rMS-RPBEl gives L12 TiPd3 (-3.6% uniaxial strain parallel to [111]) a calculated band gap of 0.00 eV.
r²SCAN gives Ca4SbS2Cl (I4/mmm) (constrained to the Ca4AsS2Cl lattice) a calculated band gap of 1.31 eV.
HSE06 predicts that K2TeCl4I2 (I4/m) has a calculated band gap of 2.77 eV.
HSEsol+SOC predicts that o-trizirconium tetranitride has a calculated band gap of 1.95 eV. Experimentally, it has a band gap of 1.8 eV (optical absorption).
PBEsol+DMFT predicts that ZrPd2In (Fm-3m) has a calculated band gap of 0.00 eV. In experiments on it, the band gap is 0 eV (Heusler, a metal, no gap).
rev-vdW-DF2 gives TiNAt (Pmmn) (on the lattice of HfNAt) a calculated band gap of 0.00 eV.
r²SCAN+D3(BJ) gives NbI5 (P-1) (at 2 GPa) a calculated band gap of 0.68 eV. Experiment gives NbI5 (phase not stated) at ambient pressure a band gap of 1.0 eV.
HSE06+D3(BJ) predicts that In5GaP6 (P3m1) has a calculated band gap of 1.27 eV.
r²SCAN+rVV10 predicts that Ir2PtAl3 (Cmmm) has a calculated band gap of 0.00 eV.
LDA predicts that HfTi2Ga4 (Immm) (at 8 GPa) has a calculated band gap of 0.00 eV.
PBEsol+D3(BJ) gives K2HgSiTe4 (P42/mcm) (P-42m order with 0% unlike pairs) (remark: doubtful: the gap is so narrow that the bands may be crossed or inverted) a calculated band gap of 0.04 eV.
r²SCAN predicts that RuCoCuAl (P4mm) (shear strain of +2.25% between the [001] and [110] directions) has a calculated band gap of 0.00 eV.
M06-SX gives Ag2InAsS4 (Aem2) (remark: doubtful: the cells may differ in a second way, such as a distortion that only some of them made, so their differences needn't come from the stated change) a calculated band gap of 2.55 eV.
r²SCAN+D3(BJ)-ATM predicts that C2Br3N (P2_1/c) (under 1.5 GPa) has a calculated band gap of 3.42 eV.
r²SCAN-L predicts that Hf2Zr3N4 (P-3m1) (-1.5% (0001) biaxial strain) has a calculated band gap of 0.00 eV.
evGW0@r²SCAN predicts that PbZnSe2 (I-42d) has a calculated band gap of 1.48 eV.
r²SCAN+D3(BJ)-ATM+SOC predicts that C2H6Cd (P2_1/c) (shear strain of +4.5% between the [010] and [100] directions) has a calculated band gap of 4.07 eV.
LDA gives Mn3Ni (I4/mmm) a calculated band gap of 0.00 eV.
SCAN+rVV10 predicts that MgCdZn2S4 (I-42m) (+2.25% (001) biaxial strain) has a calculated band gap of 2.36 eV.
PBEsol predicts that Ta4N5 (I4/m) (-3% (100) biaxial strain) has a calculated band gap of 0.00 eV.
ωB97X predicts that Sr2Ca2Bi2Se (I4/mmm) (under 2 GPa) has a calculated band gap of 4.53 eV.
TASK gives AuZn2Pb (P4/mmm) a calculated band gap of 0.00 eV.
HSE12s gives Zn2InSb2 (I4/mmm) (+2.4% biaxial strain in the (110) plane) a calculated band gap of 0.00 eV.
HSE06 predicts that In5SbAs4 (I4/mmm) (under 1 GPa) has a calculated band gap of 0.00 eV.